1. Heusler HfAu2In: hybrid DFT (HSE06) density of states within about 0.2 eV of the Fermi level 0.258 states/eV per atom
2. TiNiSi (P6_3mc): DFT (PBEsol) bulk modulus 175 GPa
3. Mo2AuC (R-3m): MACE-MPA-0 (machine-learned potential) shear modulus (Hill average) 56.79 GPa, Young's modulus (Hill average) 150.6 GPa, elastic constant C11 210.9 GPa, elastic constant C12 92.87 GPa, elastic constant C13 112.7 GPa, elastic constant C33 246.5 GPa
4. Na4LiInO4 (C2): DFT (r2SCAN) mean electronic relative permittivity 3.246, long-wavelength refractive index (mean over directions) 1.802
5. CaMgCu (I4mm): PET-OMat-S (machine-learned potential) formation energy -0.06 eV/atom
6. ordered CaSe0.25S0.5Te0.25 (Pmmm): DFT (PBEsol) volume 25.4 Å³/atom
7. VTiRh6 (P4/mmm): hybrid DFT (HSE06) formation energy -0.66 eV/atom
8. WC-type RuB, ε_biax = +2% in the (10-10) plane, all other strains zero: DFT (r2SCAN) computed band gap 0.00 eV
9. V6Mn4CoPd (I4/mmm): DFT (r2SCAN) (remark: doubtful) magnetic moment 0.07 μB/atom
10. NbS2 (R-3m), ε_biax = -0.5% in the (0001) plane: DFT-LDA density of states within about 0.2 eV of the Fermi level 0.612 states/eV per atom, mean Fermi velocity 4.313 10⁵ m/s
11. MoN (P6_3/mmc), pressure: 4.5 GPa: DFT (PBEsol) volume 9.7 Å³/atom [observed: MoN (P63mc) at ambient pressure: volume 10.01 Å³/atom (diffraction)]
12. Mg3Zn2HgS6 (P3m1): r²SCAN+rVV10 electron effective mass 0.25 m_e
13. BaSrGa (F-43m): hybrid DFT (HSE06) bulk modulus 19 GPa
14. α-Ta2C (P-3m1): r²SCAN-L density of states within about 0.2 eV of the Fermi level 0.247 states/eV per atom
15. B1 BeTe: hybrid DFT (HSE06) (remark: doubtful: it includes the strain energy of another functional's geometry) energy relative to the zinc blende structure 582.8 meV/atom
16. Zr2Zn (I4/mmm): DFT (r2SCAN) resistivity times mean free path, ρλ (in the basal plane) 10.48 10⁻¹⁶ Ω m², resistivity times mean free path, ρλ (along c) 17.21 10⁻¹⁶ Ω m²
17. TaPd (P4/nmm): DFT (PBEsol) density of states within about 0.2 eV of the Fermi level 0.547 states/eV per atom, mean Fermi velocity 4.503 10⁵ m/s, Drude plasma energy (mean over directions) 4.934 eV, Drude plasma energy (in the basal plane) 5.385 eV, Drude plasma energy (along c) 3.877 eV, resistivity times mean free path, ρλ (mean over directions) 11.50 10⁻¹⁶ Ω m²
18. BaCa2Ag (P4/mmm): DFT (PBEsol) resistivity times mean free path, ρλ (mean over directions) 19.57 10⁻¹⁶ Ω m², resistivity times mean free path, ρλ (in the basal plane) 17.84 10⁻¹⁶ Ω m², resistivity times mean free path, ρλ (along c) 24.29 10⁻¹⁶ Ω m², Poisson's ratio (Hill average) 0.263, longitudinal speed of sound in a polycrystal 2.997 km/s, transverse speed of sound in a polycrystal 1.701 km/s
19. Ca2Zn3S4Te (R3m): DFT (PBEsol) (remark: doubtful: the gap is so narrow that the bands may be inverted) hole mass (harmonic mean over directions) 0.571 m_e
20. Co2NbSi2 (I4/mmm): PET-OMat-S (machine-learned potential) lowest optical phonon at the zone centre (negative if imaginary) 143.6 cm⁻¹
21. Cs4AuHCl2 (P2/m), under uniaxial strain of +1.5% in the [010] direction: DFT (PBEsol) (remark: without LO-TO splitting) highest zone-center phonon 411 cm-1
22. SrGaPO (P3m1): DFT (PBEsol) long-wavelength refractive index (mean over directions) 2.686, birefringence (extraordinary less ordinary index) -0.636
23. ordered Ba0.5Ca0.5Y2 (P4/mmm): DFT (r2SCAN) density of states within about 0.2 eV of the Fermi level 1.911 states/eV per atom, shear modulus (Hill average) 8.40 GPa, Young's modulus (Hill average) 22.63 GPa, elastic constant C11 45.70 GPa, elastic constant C12 6.02 GPa, elastic constant C13 21.98 GPa
24. ordered SnS1.5Te0.25Se0.25 (P1): HSE06+D3(BJ) electron effective mass 0.33 m_e
25. Rh2B3 (P63/mmc): DFT (r2SCAN) density 8.119 g/cm³, mean distance to the nearest neighbour 2.072 Å, lattice constant a 3.026 Å, lattice constant c 12.29 Å, mean distance from the Rh site to its 7 nearest neighbours 2.186 Å
26. In2Se2S (Cm): r²SCAN+D3(BJ) lowest optical phonon at the zone centre (negative if imaginary) 33.35 cm⁻¹
27. TlAlPAs (P3m1): DFT (PBEsol) (remark: without LO-TO splitting) highest zone-center phonon 415 cm-1
28. ordered CuIn0.5Al0.5S2 (I-42m), under uniaxial strain of -1.5% in the [001] direction: DFT (PBEsol) (remark: without LO-TO splitting) highest zone-center phonon 448 cm-1
29. LuAgO (P4/nmm): DFT (PBEsol) (remark: without LO-TO splitting) highest zone-center phonon 569 cm-1
30. SrCuAsF (P4/nmm), applied [100]–[001] shear of +3.38%: r²SCAN+rVV10 density of states within about 0.2 eV of the Fermi level 0.354 states/eV per atom, energy relative to the unstrained cell 2.863 meV/atom, shear stress 1.527 GPa
31. TiGeO4 (I-4m2), -2% biaxial strain in the (001) plane: hybrid DFT (HSE06) computed smallest direct gap 4.407 eV, energy relative to the unstrained cell 9.019 meV/atom, mean in-plane stress, positive in tension -6.691 GPa
32. ordered Zr2PSe1.5S0.5 (Pm), under uniaxial strain of -2.25% in the [100] direction: rVV10 energy relative to the unstrained cell 4.587 meV/atom, uniaxial stress, positive in tension -2.920 GPa